When gamma-ZrH (P42/mmc) (+1.6% biaxial strain in the (001) plane) is calculated with GGA-PBEsol (remark: without LO-TO splitting), the maximum zone-center phonon frequency (no LO-TO splitting) is 1322 cm^-1.

We ran r²SCAN on ordered ZnTe0.4S0.2Se0.4 (P1, No. 1) (P1 order with 61% unlike pairs) and found that its relative energy taking the P1 atomic ordering with 67% unlike-species pairs as zero is 0.107 meV per atom.

We ran SCAN0 on C24H28N2O4 (C2/c) (at 3 GPa) and found that its calculated smallest direct gap is 2.896 eV.

When VIr3 (Pm-3m) (at 2 GPa) is calculated with r²SCAN, the lattice parameter a is 3.802 Å, the ρ is 18.96 g/cm3, the mean NN distance is 2.689 Å and the mean distance between the vanadium site and the 12 closest atoms is 2.689 Å. Experimentally, VIr3 (L1_2, Pm-3m) at ambient pressure has a = 3.812 Å.

When Hf2TaW6 (C2/m) (on the lattice of Ti2TaW6) is calculated with GGA-PBEsol, the density of states within about 0.2 eV of the Fermi energy is 0.678 states/eV per atom.

When LaGaH4F2 (I4/mmm, No. 139) is calculated with B3PW91, the calculated band-gap energy is 3.26 eV.

When SiH4 (C2/c, No. 15) (at 4 GPa) is calculated with r2SCAN0, the calculated band-gap energy is 6.86 eV.

We ran rev-vdW-DF2 on InSeBr (P2_1/m, No. 11) and found that its bulk modulus B0 is 23 GPa.

We ran PET-OMat-S (machine-learned potential) on HgBe3S3Se (Pmm2, No. 25) and found that its mean atomic volume is 17.8 Å³/atom.

When UAsSb (P4/nmm, No. 129) is calculated with GGA-PBEsol, the lattice parameter a is 4.081 Å, the lattice constant c is 8.200 Å, the ρ is 10.57 g/cm3 and the mean NN distance is 2.842 Å. In experiments on it, a = 4.152, c = 8.463 Å (diffraction) and the density is 9.9 g/cm³ (Cu2Sb type, X-ray density, X-ray diffraction).

When CaNiSi2 (P6_3/mmc, No. 194) (-1% uniaxial strain along [0001]) is calculated with GGA-PBEsol, the density of states within about 0.2 eV of the Fermi energy is 0.323 states/eV per atom, the strain energy Es is 0.551 meV per atom and the σ (uniaxial, tension positive) is -0.986 GPa.

We ran r²SCAN on GaAl4N2As3 (I-4m2, No. 119) (at 6 GPa) and found that its mean atomic volume is 16.0 Å³/atom.

We ran evGW0@r2SCAN on CsZnInCl6 (P312, No. 149) and found that its calculated smallest direct gap is 6.946 eV.

When K2FeO4 (Cmcm, No. 63) is calculated with GGA-PBEsol (remark: doubtful), the electron effective mass m* is 5.14 mₑ.

We ran GGA-PBEsol on Ba4Fe (Pm-3m, No. 221) and found that its bulk modulus B0 is 8 GPa.

When ZnSiO3 (Ibam, No. 72) (-1% uniaxial strain along [001]) is calculated with r²SCAN, the strain energy Es is 0.827 meV per atom and the σ (uniaxial, tension positive) is -1.884 GPa.